Task: estimate the SCAN+rVV10 result for GaSi<sub>3</sub>C<sub>3</sub>N (space group Pm, #6).
Answer: formation energy -0.44 eV/atom

Task: estimate the r2SCAN result for CsRbLi2Se2 (space group P4mm).
Answer: electron effective mass 0.29 m_e

Q: What does revTPSS give for L12 Pd<sub>3</sub>Sn?
A: The volume is 15.7 Å³/atom.
Experiment gives Pd3Sn (Pm-3m) a volume of 15.71 Å³/atom (diffraction).

Q: What does r²SCAN+SOC give for RbLi2F3 (space group Immm)?
A: The volume is 12.1 Å³/atom.

Task: estimate the PBEsol result for TiV<sub>2</sub>Ir (space group F-43m, #216).
Answer: resistivity at 300 K 9.9 μΩ cm

Q: What does r²SCAN+SOC give for matlockite-type PbFBr?
A: The volume is 22.6 Å³/atom.
Experiment gives it a volume of 22.10 Å³/atom (diffraction).

Task: estimate the PBEsol result for Al<sub>2</sub>NP (space group Pmc2<sub>1</sub>, #26).
Answer: calculated band gap 0.48 eV

Task: estimate the r²SCAN+D3(BJ) result for CdAu<sub>2</sub>GeS<sub>2</sub>Se<sub>2</sub> (space group C2, #5).
Answer: electron effective mass 0.54 m_e

Q: What does r2SCAN give for Sc<sub>4</sub>AsSbPBi (space group P2/m, #10)?
A: The formation energy is -1.21 eV/atom.

Task: estimate the r²SCAN+rVV10 result for Se<sub>2</sub>S (space group C2, #5) (-0.5% (010) biaxial strain) (remark: doubtful: it relaxed to a cell whose proportions differ from the given one's by over 8%).
Answer: energy relative to the unstrained cell 0.253 meV/atom and mean in-plane stress, positive in tension -0.311 GPa

Q: What does SevenNet-0 (machine-learned potential) give for Na3H2F (space group I4/mmm)?
A: The lowest optical phonon at the zone centre (negative if imaginary) is 105.8 cm⁻¹.

Q: What does r2SCAN give for B<sub>2</sub>NP (space group I-42d, #122) (+2% uniaxial strain parallel to [100])?
A: The lowest optical phonon at the zone centre (negative if imaginary) is 407.2 cm⁻¹, the mean lattice thermal conductivity at 300 K is 161.2 W/(m K), the lattice thermal conductivity across the c axis at 300 K is 165.3 W/(m K), the lattice thermal conductivity along the c axis at 300 K is 153.0 W/(m K) and the mean lattice thermal conductivity at 300 K with a single isotope of each element is 173.2 W/(m K).